First-principles data

Calculations on the (11-20) surface of TlYS2 (R-3m) (5.9 Å film) with vdW-DF-C09 yield a valence band maximum below the vacuum level of 4.0 eV. Calculations on monoclinic Pd2GeSi (P21) with GGA-PBEsol yield a lattice parameter along the a axis of 4.968 Å, a b of 4.717 Å, a lattice parameter c of 5.128 Å, a ρ of 8.722 g/cc, an average nearest-neighbor distance ⟨dNN⟩ of 2.484 Å and an angle between the a and c axes of the conventional cell of 96.45 degrees. With LDA, we obtain for a neutral missing Si atom (v_Si) (site 2 of 5) in tetragonal SnGeSi14 (P-42m) (32-atom simulation cell) a mean radial displacement of the defect's first coordination shell (positive outward) of -0.320 Å and a displacement d_max of the most displaced host atom of 0.509 Å. With GGA-PBE, we obtain for a (001)-oriented monoclinic CoCuTe4 surface (P21/c) (6.3 Å thick film) a work function Φ of 4.6 eV. With GGA-PBEsol, we obtain for F substituting for O in a sheet of SnO (25% F) a work function Φ of 3.1 eV. Calculations on CsCl-type ZrRu with LDA yield an electronic DOS in a window of about ±0.2 eV centered on the Fermi energy of 0.315 states/eV per atom and an average Fermi velocity of 6.874 10⁵ m/s. Calculations on Al5GaNP2As3 (Cm) with r²SCAN yield a calculated maximum gap around the Fermi energy of 0.424 eV and a calculated gap between the highest occupied and lowest unoccupied levels of 0.424 eV. With PBE+rVV10L, we obtain for a (110)-oriented rock salt NaCl surface (Fm-3m) (14.1 Å thick film) (remark: doubtful: it includes the strain energy of another functional's geometry) a surface energy σ of 0.4 J m⁻². Experiment gives NaCl (Fm-3m) a surface energy of 0.3 J/m² (in air, splitting). Calculations on a neutral Cd-on-As antisite defect (Cd_As) in tetragonal Pt5CdAs (P4/mmm) (vs. pure elements, 28 atoms/cell) with GGA-PBE (remark: doubtful) yield a defect formation energy of 2.3 eV. With MACE-MPA-0+D3(BJ) (machine-learned potential), we obtain for zinc blende ZnSe (F-43m) a volume per atom of 23 Å³ per atom. In experiments on it, the volume is 22.76 Å³/atom (diffraction). With SevenNet-l3i5+D3(BJ) (machine-learned potential), we obtain for monoclinic H16AsP3F4 (Cm) an excess enthalpy over a mechanical mixture of P63mc H4PF and P63mc H4AsF of -0.183 meV per atom. Calculations on ZrMoTe8 (P422) with PET-OMAD-S (machine-learned potential) yield an elastic stiffness c44 of 5.27 GPa. With LDA, we obtain for the (11-20) surface of CuAl7 (R-3m) (7.1 Å film) (remark: doubtful: it includes the strain energy of another functional's geometry) a surface energy σ of 1.3 J m⁻². With GGA-PBEsol, we obtain for trigonal WMo2CrN4 (P3m1) (remark: doubtful) an electronic DOS in a window of about ±0.4 eV centered on the Fermi energy of 0.548 states/eV per atom. With GGA-PBEsol, we obtain for a neutral missing Zn atom (v_Zn) in L12 NbZn3 (32-atom simulation cell) a mean radial displacement of the defect's first coordination shell (positive outward) of -0.025 Å and a displacement d_max of the most displaced host atom of 0.043 Å. Calculations on a (11-20)-oriented rhombohedral InAlSb2 surface (R3m) (9.1 Å thick film) with LDA yield a valence band maximum below the vacuum level of 4.8 eV. With GGA-PBEsol, we obtain for a (10-10)-oriented trigonal Ag2In3 surface (P-3m1) (12.2 Å thick film) an average nearest-neighbor distance ⟨dNN⟩ of 2.816 Å, an extent of the slab's atomic coordinates along the surface normal of 10.89 Å and a smallest interatomic separation of 2.757 Å. With PET-OMAD-S (machine-learned potential), we obtain for a (11-20)-oriented rhombohedral ScAlAs2 surface (R-3m) (5.7 Å thick film) a surface energy σ of 1.2 J m⁻². With GGA-PBE, we obtain for RhCoAs (Pnma) a volume per atom of 13 Å³ per atom. Measurements on it find a volume of 12.99 Å³/atom (diffraction). With HSE06@PBE, we obtain for a 2D slab of rhombohedral Sb2SeTe2 (R3m) (1-layer-thick film) (remark: doubtful) a valence band maximum below the vacuum level of 5.5 eV. Calculations on rock salt PbSe (Fm-3m) with LAK yield a calculated Eg of 1.2 eV. In the lab, PbSe (Fm-3m) shows a band gap of 0.26 eV (rocksalt, direct). With GGA-PBEsol, we obtain for trigonal AuAg5 (P-3m1) (remark: doubtful) an electronic DOS in a window of about ±0.4 eV centered on the Fermi energy of 0.254 states/eV per atom. With revTPSS, we obtain for a (110)-oriented ferroelectric NaNO2 surface (9.1 Å thick film) a valence band maximum below the vacuum level of 5.7 eV. With PW91, we obtain for a neutral Ge-on-Hf antisite defect (Ge_Hf) in orthorhombic HfGeO4 (Cmmm) ((010) biaxial strain ε = -0.8% (indexed on the ordered crystal's axes), 24 atoms per cell) a calculated maximum gap around the Fermi energy of 1.823 eV and a calculated gap between the highest occupied and lowest unoccupied levels of 1.823 eV. Calculations on hexagonal NbWS2Se2 (P-6m2) with r²SCAN yield an electronic DOS in a window of about ±0.4 eV centered on the Fermi energy of 0.368 states/eV per atom. Calculations on a 2D slab of beta-GaSe (thickness of 2 layers) with r2SCAN+D4 yield a valence band maximum below the vacuum level of 5.7 eV. In experiments on GaSe (phase not stated), the ionisation energy is 5.4 eV. With PET-OMat-S (machine-learned potential), we obtain for a (010)-oriented monoclinic FeNiB2 surface (P21/m) (7.5 Å thick film) a surface energy σ of 2.8 J m⁻². Calculations on a neutral H interstitial defect (H_i) in tetragonal LiBeAs (P4/nmm) (vs. pure elements, 48 atoms/cell) with GGA-PBE yield a defect formation energy of 1.6 eV. With MACE-MPA-0 (machine-learned potential), we obtain for monoclinic CdSnO3 (C2/m) a volume per atom of 14 Å³ per atom. Calculations on MnFeCo2P2 (Pmn21) with GGA-PBE yield an electronic DOS in a window of about ±0.4 eV centered on the Fermi energy of 0.601 states/eV per atom, a spin polarisation in the vicinity of the Fermi level of -40.47 % and a maximum site-projected spin moment of 2.502 Bohr magnetons. Calculations on hexagonal BN (P-6m2) with non-SCC DFTB+LJ (tight binding) (remark: doubtful) yield an electron effective mass m* of 0.78 m_e. Calculations on a (11-20)-oriented hexagonal BaSi2 surface (P6/mmm) (6.1 Å thick film) with GGA-PBE yield an electronic DOS in a window of about ±0.2 eV centered on the Fermi energy of 0.459 states/eV per atom.